Simulation summary

| Compound | Space group | System | Theory | Remark | Result | experiment |
|---|---|---|---|---|---|---|
| SbNbSe4 | P2/m | sheet, 1 layer | optB88-vdW | doubtful: it includes the strain energy of another functional's geometry | ΔH_f -0.42 eV/atom | - |
| Sb2STe2 | - | neutral Sb vacancy (3-fold site) in a sheet, 35-atom cell, from the pure elements | SevenNet-l3i5 (machine-learned potential) | - | E_form 0.38 eV | - |
| YScGaN3 | P3m1 | neutral N interstitial, 24-atom cell | PBE | - | maximum change in position of a host atom 0.498 Å | - |
| clinoenstatite-type magnesium metagermanate | - | - | HSE06 | - | theoretical VBM–CBM gap 4.31 eV | MgGeO3 (Pbca): optical gap 5.68 eV (polycrystal, 295 K, diffuse reflectance) |
| CdZn2O3 | Cmc21 | neutral Cd interstitial, 24-atom cell, from the pure elements | PBEsol | - | E_form 3.18 eV | - |
| ordered Sn0.75Si0.25 | I-42d | - | PET-OMAD-S (machine-learned potential) | - | enthalpy of mixing ΔH_mix with respect to pure I41/amd tin and I41/amd silicon 89.92 meV/atom | - |
| Ag2Mg | - | (001) film, about 10 Å thick ({0001} on the underlying hexagonal axes) | PBE | - | electronic density of states near the Fermi level (within about 0.2 eV) 0.307 states/eV per atom | - |
| Li4H8O4IBr2Cl | Pm | - | PBEsol | - | average distance from Br to its 2 nearest neighbors 2.307 Å; average distance from I to its 2 nearest neighbors 2.424 Å | - |
| ordered Mg0.8Zn0.2O | R-3m | Ga_Zn, 1 in 4 | PBE | - | a 3.032 Å; c lattice constant 37.13 Å; ⟨d_NN⟩ (dopant site, 6-fold coordination) 2.167 Å; change in cell volume per atom 1.279 % | - |
| gold monobromide (AuBr) | - | Se_Br in a sheet, 1 in 18 | PBEsol | - | electron work function 5.14 eV | - |
| CdLi3 | Fm-3m | (110) surface, 11.6 Å film | PBE | - | electronic density of states near the Fermi level (within about 0.2 eV) 0.491 states/eV per atom | - |
| ordered Hf0.75Zr0.25N | Pm-3m | - | PBEsol | doubtful: two programs disagree under PBEsol | atomic volume 11.4 Å^3/atom | - |
| B2 nickel monoaluminide | Pm-3m | - | LDA | - | a 2.837 Å; volumetric mass density 6.229 g/cm³; mean nearest-neighbour distance 2.457 Å; separation of the closest pair of atoms 2.457 Å | a = 2.89 Å (CsCl type, phase in Cr-NiAl eutectic), density 5.86 g/cm³ |
| AlGaO3 | R32 | - | r2SCAN | doubtful: it includes the strain energy of another functional's geometry | ΔH_f -2.65 eV/atom | - |
| GaZn2CuS4 | I-42m | - | PBE | - | atomic volume 19.8 Å^3/atom | volume 19.03 Å³/atom (299 K, diffraction) |
| Mg5ZnO6 | Cm | neutral Mg vacancy (site 5 of 5), 36-atom cell | PBEsol | - | theoretical maximum bandgap in the neighbourhood of the Fermi energy 2.731 eV; theoretical highest occupied to lowest unoccupied eigenvalue gap 0.000 eV | - |
| Ga5InN6 | Cm | C_N (site 1 of 6), 1 in 18 | PBE | - | substitution energy E_sub 3.16 eV | - |
| Ga3AlP2As2 | Pm | - | vdW-DF | - | mixing energy relative to Al2PAs and Ga2PAs in the Pmc21 structure 1.312 meV/atom | - |
| ordered CdS0.5Se0.5 | P3m1 | (11-20) surface, 8.4 Å film | LAK | - | ionization potential 6.34 eV | - |
| Zn3Hg3Cd2S8 | P3m1 | Au_Zn (site 2 of 3), 11.1% Au | PBE | doubtful: the moment doesn't fit the electron count, so bands are partly filled on this k-mesh | net spin magnetic moment per cell 0.663 μ_B; largest single-site spin moment (m_max) 0.151 μ_B | - |
| ordered MoS0.25Se1.75 | P3m1 | Cl_Se (site 7 of 7), 1 in 21 | PET-MAD-S 1.6+D3(BJ) (machine-learned potential) | - | substitution energy E_sub -0.03 eV | - |
| ordered W0.5Mo0.5Si2 | Cmmm | - | PBE | - | minimum optical phonon frequency ω_min at the Γ point (imaginary modes negative) 172.7 cm⁻¹ | - |
| SnZrTiSiO8 | P-1 | - | r2SCAN | doubtful: it includes the strain energy of another functional's geometry | mixing energy relative to TiSn2SiO8 and TiZr2SiO8 in the C2/m structure 12.74 meV/atom | - |
| PtSnS4 | - | sheet | r2SCAN | - | a 3.607 Å; lattice parameter b 6.229 Å; mean nearest-neighbour distance 2.426 Å; thickness between the outermost atoms 2.798 Å; average distance from Sn to its 6 nearest neighbors 2.561 Å | - |